Calculated properties

Compound	Symmetry	System	Theory	Volume [Å³ per atom]	experiment
GaAl3N4	Cc	-	r2SCAN	10.7	-
tungsten(IV) oxide	#205	-	PBE	10.4	WO2 (P21/c): volume = 11.09 Å³/atom (diffraction)
HfZrTi2O8	Cm	-3% uniaxial strain along [010]	PET-OMAD-S (machine-learned potential)	12.9	-
D023 HfAl3	I4/mmm	-	PBEsol	16.8	-
In3Te2S	#164	-	SevenNet-l3i5 (machine-learned potential)	28.0	-
FeNi2Se4	Fd-3m	-	MACE-MPA-0 (machine-learned potential)	18.0	-
ordered W0.75Mo0.25O3	#47	-	CHGNet 0.3.0 (machine-learned potential)	14.4	-
Y2ScAlO6	#225	at 20 GPa	MACE-MPA-0 (machine-learned potential)	10.5	-
Cd2TiSnO6	R3	+2% biaxial strain in the (0001) plane	PBEsol	12.7	-
Ni2RuGe	#225	-	PW91	12.6	-
gamma-tritin tetranitride	-	-	PBE	14.1	-
lead zirconate titanate 50/50	#25	-1% biaxial strain in the (010) plane	PET-OMAD-S+D3(BJ) (machine-learned potential)	13.0	-
Sn2Ge3SSe4	Cm	-1% biaxial strain in the (001) plane	PBEsol	23.0	-
SiGeP2O	#4	-	SevenNet-l3i5+D3(BJ) (machine-learned potential)	16.5	-
SrTiN2	#129	at 10 GPa	PBEsol	13.3	-
Ba2FeNbO6	P4/mmm	no spin	PBEsol	12.6	-
LiPtGa2	#225	-	PBEsol	14.2	volume = 13.87 Å³/atom (diffraction)
Sn3S5Se	#156	-	PBE+D3(BJ)	23.0	-
Fe3CoPdNi	Amm2	-	PBE	12.2	-
ordered Sc0.8Ga0.2N	#160	-	PET-MAD-S 1.6 (machine-learned potential)	13.8	-
Pb2CGe	#115	-	PBEsol	24.7	-
In	I41/amd	-	PET-OMat-S (machine-learned potential)	28.6	In (I4/mmm): volume = 26.02 Å³/atom (diffraction)
Hf3ZrTi2N6	#2	-0.8% biaxial strain in the (001) plane	r2SCAN	10.9	-
K3TaNb2O9	#65	-0.8% biaxial strain in the (001) plane	PBEsol	12.5	-